DFT results

Task: estimate the HSE06 result for a (100) slab of CuAl<sub>8</sub> (slab thickness ca. 8 Å, Miller indices {110} in the underlying cubic lattice, Ga substitution at the outermost Al positions) (remark: doubtful).
Answer: D(E) averaged from about 0.2 eV below to about 0.2 eV above E<sub>F</sub> 0.281 states/eV per atom

Q: What does GGA-PBEsol give for a neutral Si vacancy (next to 4 Ge) in SnGeSi (space group I-4m2) (30-atom cell)?
A: The calculated E<sub>gap</sub> (HOMO-LUMO) is 0.000 eV.

Q: What does r²SCAN give for Ag12AlSn3 (space group P4/mmm)?
A: The formation enthalpy is 0.03 eV atom⁻¹.

Task: estimate the GGA-PBEsol result for NbMoO<sub>5</sub> (space group P4/nmm, No. 129).
Answer: volume per atom 13.9 Å^3/atom

Task: estimate the mBEEF result for a neutral B vacancy (4-fold site) in YTaCo4B4 (space group P4/mmm) (40-atom cell).
Answer: D(E) averaged from about 0.4 eV below to about 0.4 eV above E<sub>F</sub> 0.525 states/eV per atom

Task: estimate the HISS+SOC result for a (010)-oriented Ag<sub>2</sub>CdSiS<sub>3</sub>Se surface (space group Cm, No. 8) (3.9 Å thick) (remark: doubtful: it includes the strain energy of another functional's geometry).
Answer: surface energy 0.41 J/m2

Task: estimate the HSE06 result for chromium substituting for germanium in kesterite Cu2ZnGeS4 (1-in-4 replacement).
Answer: calculated width of the largest electronic gap close to E<sub>F</sub> 1.000 eV, calculated E<sub>gap</sub> (HOMO-LUMO) 1.000 eV, net spin magnetisation per cell 2 μB and maximum spin magnetic moment on a single atom 2.605 μB
As measured, undoped Cu2ZnGeS4 (I-4) has a band gap of 2.11 eV (10 K, optical transmission).

Task: estimate the GGA-PBEsol result for a (0001)-oriented Bi<sub>2</sub>Se<sub>3</sub> surface (space group R-3c, No. 167) (13.0 Å thick).
Answer: ionization energy 4.76 eV

Q: What does HSE06 give for a (001)-oriented Mg<sub>6</sub>Sn<sub>5</sub>Bi surface (space group Immm, No. 71) (21.7 Å thick)?
A: The calculated E<sub>g</sub> is 0.00 eV.

Q: What does HSE06 give for a (111)-oriented L12 AgCu<sub>3</sub> surface (6.4 Å thick) (remark: doubtful)?
A: The electron work function is 4.51 eV.

Q: What does HISS give for MnFe<sub>3</sub>Co (space group Cmmm, No. 65) (remark: doubtful: the run may have ended in a false, metastable or unconverged electronic or spin state)?
A: The magnetic moment per atom is 2.58 μB per atom.

Task: estimate the GGA-PBEsol result for the (110) surface of Nb5Se4 (space group I4/m) (7.0 Å film).
Answer: surface energy 0.84 J/m2

Task: estimate the HSE06 result for a (001)-oriented Mo<sub>2</sub>VO<sub>6</sub> surface (space group P4<sub>2</sub>/mnm, No. 136) (8.3 Å thick) (remark: doubtful: the cell's symmetry or starting geometry may have kept it from a lower structure).
Answer: magnetic moment per atom 0.11 μB per atom

Task: estimate the HSE06+BSE result for SnSO (space group P213).
Answer: median photon energy of the optical transitions 4.142 eV

Task: estimate the PET-OMAD-S (machine-learned potential) result for Sn<sub>2</sub>GeSe<sub>4</sub> (space group C2/m, No. 12).
Answer: formation enthalpy -0.32 eV atom⁻¹

Q: What does r2SCAN+D3(BJ) give for SbSeO (space group C2, No. 5)?
A: The formation enthalpy is -0.78 eV atom⁻¹.